When ZrVCN (space group P4/mmm, No. 123) is calculated with GGA-PBEsol (remark: doubtful; without LO-TO splitting), the highest zone-center phonon is 676 cm-1.

We ran GGA-PBEsol on rutile vanadium dioxide (remark: doubtful) and found that its volume is 9.6 Å³/atom. In experiments on it, the volume is 9.77 Å³/atom (diffraction).

We ran rigid-ion Morse (force field) on Sr4ZrTi3O12 (space group Pmmm, No. 47) (biaxially strained by +0.5% in the (010) plane) and found that its energy relative to the unstrained cell is 0.683 meV/atom and its mean in-plane stress, positive in tension is 1.713 GPa.

We ran MACE-MPA-0+D3(BJ) (machine-learned potential) on ordered Ga1.5Al0.5O3 (space group Cm, No. 8) (biaxially strained by -1.5% in the (010) plane) and found that its energy relative to the unstrained cell is 5.359 meV/atom and its mean in-plane stress, positive in tension is -5.649 GPa.

We ran GGA-PBEsol on InGaSb2 (space group P3m1) (remark: without LO-TO splitting) and found that its highest zone-center phonon is 205 cm-1.

When Ta2NbC3 (space group P-6, No. 174) is calculated with GGA-PBE, the formation energy is -0.13 eV/atom.

We ran PET-MAD-S 1.6 (machine-learned potential) on MgSn5Se6 (space group Cmm2, No. 35) and found that its formation energy is -0.41 eV/atom.

When ordered GeS0.5Te0.5 (space group Cm, No. 8) is calculated with GGA-PBE, the electron effective mass is 0.19 m_e.

We ran GGA-PBEsol on MnVAsPb (space group P3m1, No. 156) and found that its volume is 16.9 Å³/atom.

When Mn3Co3GaSn (space group P4mm, No. 99) is calculated with optB86b-vdW, the volume is 12.6 Å³/atom.

When aluminium tantalate (space group C2/m, No. 12) (biaxially strained by -2.4% in the (001) plane) is calculated with PET-OMAD-S (machine-learned potential), the volume is 11.4 Å³/atom. As measured, unstrained AlTaO4 (C2/m) has a volume of 11.73 Å³/atom (diffraction).

When CaIn2Si2 (space group P4mm, No. 99) (biaxially strained by +2% in the (001) plane) is calculated with PBE+D3, the volume is 28.3 Å³/atom.

When rhombohedral tungsten disulphide ((10-10) plane strained biaxially by +2%, remaining dimensions unchanged) is calculated with SevenNet-l3i5+D3(BJ) (machine-learned potential) (remark: without LO-TO splitting), the highest zone-center phonon is 430 cm-1. Experimentally, unstrained WS2 (P63/mmc) has a highest zone-centre phonon of 438.3 cm⁻¹ (powder, 300 K, infrared reflectance).

We ran GGA-PBEsol on CoFe (space group R-3m, No. 166) (remark: doubtful) and found that its density of states within about 0.2 eV of the Fermi level is 1.110 states/eV per atom and its spin polarisation near the Fermi level is -54.58 %.

When Ba2GaTaO6 (space group P4/mmm, No. 123) ((100) plane strained biaxially by +2.4%, remaining dimensions unchanged) is calculated with r²SCAN (remark: without LO-TO splitting), the highest zone-center phonon is 666 cm-1.

We ran r²SCAN on Pb2SnTiO6 (space group Fm-3m, No. 225) (remark: doubtful: it includes the strain energy of another functional's geometry) and found that its energy relative to the Pmm2 structure is -8.73 meV/atom.